Computed values

Task: estimate the HSE06 result for the (010) surface of SnGeTe2 [Cm] (4.3 Å film).
Answer: calculated direct band gap 1.064 eV

Q: What does GGA-PBE give for a cubic strontium fluoride(311) slab [Fm3̄m] (slab thickness = 5.3 Å)?
A: The calculated direct band gap is 4.746 eV.

Task: estimate the LDA result for the (110) surface of zinc-blende CdS [F-43m] (6.2 Å film).
Answer: calculated direct band gap 1.609 eV
Experiment gives bulk CdS (sphalerite, F-43m) a band gap of 2.42 eV (298 K).

Q: What does PBE+D3 give for Bi3SbSe3Te3 [Pm]?
A: The calculated direct band gap is 0.331 eV.

Q: What does HSE06@PBE give for an orthorhombic InGaAlP₃(010) slab [Imm2] (slab thickness = 4.0 Å)?
A: The calculated direct band gap is 2.494 eV.

Q: What does HSE06@PBE give for AlGaPAs [Pmc21]?
A: The calculated direct band gap is 2.014 eV.

Task: estimate the PBE+D3(BJ) result for a (110) slab of stishovite (silicon dioxide) (slab thickness = 15.0 Å).
Answer: calculated direct band gap 3.839 eV
In the lab, bulk SiO2 (P42/mnm) shows an optical gap of 8.75 eV (single crystal, 290 K, optical absorption threshold).

Task: estimate the HSE06@PBE result for a zinc-blende SiGe(110) slab (H-capped slab of thickness 15.9 Å).
Answer: calculated direct band gap 1.557 eV

Task: estimate the HSE06 result for TaVO5 [P21/m].
Answer: calculated direct band gap 3.263 eV

Task: estimate the AM05 result for monoclinic GaAlS₃ [C2/m].
Answer: calculated direct band gap 1.495 eV

Q: What does HSE06 give for α-tin monoselenide?
A: The calculated direct band gap is 1.302 eV.
Experiment gives it a smallest direct gap of 1.3 eV.

Q: What does HSE06@PBE give for trigonal Rb₂PtC₂ [P3̄m1]?
A: The calculated direct band gap is 1.879 eV.

Q: What does r²SCAN give for ZnSiPAs [Cc]?
A: The calculated direct band gap is 1.431 eV.

Task: estimate the HSE06@PBE result for a rhombohedral cadmium metagermanate(112̄0) slab [R3̄c] (slab thickness = 7.9 Å).
Answer: calculated direct band gap 2.445 eV

Q: What does HSE06 give for a rhombohedral CdHgS₂(112̄0) slab [R3m] (slab thickness = 4.2 Å)?
A: The calculated direct band gap is 2.525 eV.

Task: estimate the GGA-PBEsol result for a monoclinic Ge₂STe(010) slab [Cm] (slab thickness = 4.0 Å).
Answer: calculated direct band gap 0.973 eV

Task: estimate the GLLB-SC result for anatase-type ZrO2 [I41/amd].
Answer: calculated direct band gap 7.255 eV
Experiment gives ZrO2 (monoclinic, P21/c) a smallest direct gap of 5.3 eV (electron energy loss spectroscopy).

Q: What does HSE06 give for trigonal GaAlN₂ [P3m1]?
A: The calculated direct band gap is 4.221 eV.

Q: What does HSE06@PBE give for Na5Cl3Br2 [C2/m]?
A: The calculated direct band gap is 5.804 eV.

Task: estimate the HSEsol result for tetradymite (Bi₂Te₂S).
Answer: calculated direct band gap 0.651 eV
As measured, it has a band gap of 0.22 eV (polycrystal, from the Seebeck coefficient against temperature).

Q: What does r²SCAN give for the (110) surface of Cs2BrI [P4/mmm] (15.5 Å film)?
A: The calculated direct band gap is 4.359 eV.

Q: What does HSE06@PBE give for perovskite BaZrS3 [Pnma]?
A: The calculated direct band gap is 2.035 eV.
Experimentally, it has a band gap of 1.7 eV (distorted perovskite, powder, photoluminescence and diffuse reflectance).

Q: What does LDA give for tetragonal Sr₂SeS [P4/mmm]?
A: The calculated direct band gap is 2.370 eV.

Task: estimate the HSE06@PBE result for an orthorhombic barium disulfide(100) slab [Cmmm] (slab thickness = 8.6 Å).
Answer: calculated direct band gap 1.944 eV

Q: What does GGA-PBEsol give for an α-cadmium sulphate(100) slab [Pmn2₁] (slab thickness = 16.3 Å)?
A: The calculated direct band gap is 3.367 eV.

Q: What does GGA-PBE give for a tetragonal hafnia(100) slab [P4₂/nmc] (slab thickness = 5.4 Å)?
A: The calculated direct band gap is 2.601 eV.
As measured, bulk HfO2 (phase not stated) has a smallest direct gap of 5.9 eV.

Task: estimate the HSE06@PBE result for a trigonal lithium hexafluorohafnate(101̄0) slab [P3̄1m] (slab thickness = 17.2 Å).
Answer: calculated direct band gap 9.756 eV

Q: What does PBE0@PBE give for a trigonal CdBeSeTe(112̄0) slab [P3m1] (slab thickness = 6.2 Å)?
A: The calculated direct band gap is 3.429 eV.

Q: What does GGA-PBEsol give for a B1 zinc(II) oxide(001) slab (slab thickness = 4.3 Å)?
A: The calculated direct band gap is 2.281 eV.
Experiment gives bulk ZnO (hexagonal, P63mc) a band gap of 3.3 eV.

Task: estimate the PBE+D3(BJ) result for a (112̄0) thin film of cadmium silicon arsenide (around 8 Å in thickness, indices relative to the ordered structure's axes).
Answer: calculated direct band gap 0.528 eV

Q: What does r²SCAN give for a freestanding sheet of monoclinic HfSnS₄ [C2/m] (2 monolayers)?
A: The calculated direct band gap is 1.277 eV.

Task: estimate the GGA-PBEsol result for a rhombohedral ScAlN₂(101̄0) slab [R3̄m] (slab thickness = 4.4 Å).
Answer: calculated direct band gap 0.175 eV